Simulation summary

CaZn3O4 (P3m1) / MACE-MPA-0 (machine-learned potential) (remark: without LO-TO splitting) / top zone-centre optical mode 545 cm^-1
NaTi2CP (P4mm) / PET-OMAD-S (machine-learned potential) / elastic constant C$_{44}$ 7.97 GPa
palmierite-type Sr$_3$P$_2$O$_8$ / PBE0@PBE / calculated E$_{gap}$ 8.23 eV
tetragonal Ga$_5$N$_4$As (I$\bar{4}$m2, no. 119) / PET-MAD-S 1.6 (machine-learned potential) / bulk elastic modulus 149 GPa
InGaAl₂O₆ (No. 146) / RPBE / volume 10.4 A^3/atom
orthorhombic TaOSe (Cmmm, no. 65) / DFT-PBE / wavenumber of the lowest-lying optical phonon at the Brillouin zone centre (negative if imaginary) 73.88 cm^-1
tetragonal HgZrO$_2$Se (P4/mmm, no. 123) / DFT-PBEsol / volume 18.4 A^3/atom
rhombohedral Fe$_3$CdSn (R3m, no. 160), +1.5% biaxial strain in the (0001) plane / DFT-PBE / mean density of states in a window of roughly ±0.2 eV centred on E$_F$ 0.920 states/eV per atom / near-E$_F$ spin polarization -42.98 % / highest spin moment of any atom 2.271 Bohr magnetons / strain energy 3.789 meV/atom / avg. in-plane stress (+ = tension) 2.769 GPa
cubic MgCdGa$_4$O$_8$ (F$\bar{4}$3m, no. 216), +2% biaxial strain in the (001) plane / DFT-PBE / wavenumber of the lowest-lying optical phonon at the Brillouin zone centre (negative if imaginary) 113.8 cm^-1 / direction-averaged optical dielectric constant 4.183 / static refractive index n(0) averaged over directions 2.045
Al2SbBi (Pm) / PBE0@PBE / calculated E$_{gap}$ 1.79 eV
ordered MoS$_{1.5}$Se$_{0.5}$, nanosheet, +0.5% biaxial strain in its plane / DFT-PBEsol (remark: doubtful) / ionization potential (IP) 6.00 eV
orthorhombic HfTi$_3$Si$_2$Ge$_2$ (Pmmm, no. 47) / rSCAN (remark: doubtful: it includes the strain energy of another functional's geometry) / ΔE$_f$ -0.47 eV/atom
In4PAs2Sb (P3m1) / DFT (LDA) / ΔE$_f$ -0.15 eV/atom
CuAu-ordered InGaP2 (P-4m2) / DFT-r2SCAN / volume 23.0 A^3/atom
FePtNi2 (R-3m) / vdW-DF / ΔE$_f$ -0.04 eV/atom
h-magnesium oxide, started as wurtzite / HSE06@PBE / calculated minimum direct band gap 5.201 eV; vs experiment: MgO (Fm-3m): band gap 7.67 eV (ground-state structure, not zinc-blende; at Γ)
TaNb4N5 (C2/m), at 15 GPa / optB88-vdW / mean density of states in a window of roughly ±0.2 eV centred on E$_F$ 0.397 states/eV per atom
hexagonal SrCuP (P6$_3$/mmc, no. 194) / DFT-PBEsol / a-axis lattice constant 4.060 angstrom / lattice parameter c 8.433 angstrom / mass per unit volume 5.026 g/cc / nearest-neighbor distance averaged over all atoms 2.613 angstrom; vs experiment: a = 4.146, c = 8.376 Å (X-ray diffraction)
orthorhombic ordered W$_{0.5}$Mo$_{0.5}$ (Ama2, no. 40) / DFT-PBE / volume 16.1 A^3/atom
rhombohedral MgS$_2$ (R$\bar{3}$m, no. 166) / DFT-PBEsol / volume 20.2 A^3/atom
tetragonal Li$_2$FeCuO$_4$ (I$\bar{4}$m2, no. 119) / DFT-r2SCAN / net magnetic moment μ 0.65 Bohr magnetons per atom
Hf$_2$S$_2$SeTe, nanosheet, -2.4% biaxial strain in its plane / SevenNet-l3i5 (machine-learned potential) / strain energy 10.73 meV/atom / avg. in-plane σ$_{2D}$ (tension > 0) -1.830 N/m
SiSn (Cm) / r²SCAN+rVV10 / volume 26.6 A^3/atom
orthorhombic La$_2$ScAl$_3$S$_9$ (Cmmm, no. 65), at 6 GPa / MACE-MPA-0 (machine-learned potential) / volume 19.0 A^3/atom
rhombohedral bismuth scandate (R$\bar{3}$c, no. 167) / DFT-PBE / volume 13.4 A^3/atom; vs experiment: BiScO3 (C2): volume 13.73 Å³/atom (diffraction)
rhombohedral MgZn$_5$O$_6$ (R3, no. 146), -2% biaxial strain in the (0001) plane / HSE06@PBE / calculated E$_{gap}$ 2.85 eV
HgGa2S4 (Ama2), -1.2% biaxial strain in the (001) plane / DFT-r2SCAN / a-axis lattice constant 7.676 angstrom / b lattice parameter 7.713 angstrom / lattice parameter c 10.76 angstrom / mass per unit volume 4.883 g/cc / nearest-neighbor distance averaged over all atoms 2.306 angstrom / min. S–1NN distance 2.217 angstrom; vs experiment: unstrained HgGa2S4 (defect chalcopyrite, I-4): density 5 g/cm³
zirconium nitride chloride, nanosheet, +2.4% biaxial strain in its plane / DFT-PBEsol / wavenumber of the lowest-lying optical phonon at the Brillouin zone centre (negative if imaginary) 73.11 cm^-1
Se (C2/m) / PBEsol+D3(BJ) (remark: doubtful) / mean density of states in a window of roughly ±0.2 eV centred on E$_F$ 0.157 states/eV per atom
phoenicochroite (CrPb$_2$O$_5$), +1.6% uniaxial strain along [100], other dimensions held / DFT-r2SCAN / wavenumber of the lowest-lying optical phonon at the Brillouin zone centre (negative if imaginary) 37.83 cm^-1 / direction-averaged optical dielectric constant 4.818 / static refractive index n(0) averaged over directions 2.195; vs experiment: unstrained CrPb2O5 (phoenicochroite, C2/m): refractive index 2.38 (single crystal, at 589 nm, middle principal value)
ScAl3O6 (Cm) / TPSS / calculated E$_{gap}$ 4.47 eV
monoclinic MnZn$_2$O$_3$ (Cm, no. 8) / SevenNet-l3i5 (machine-learned potential) / volume 13.0 A^3/atom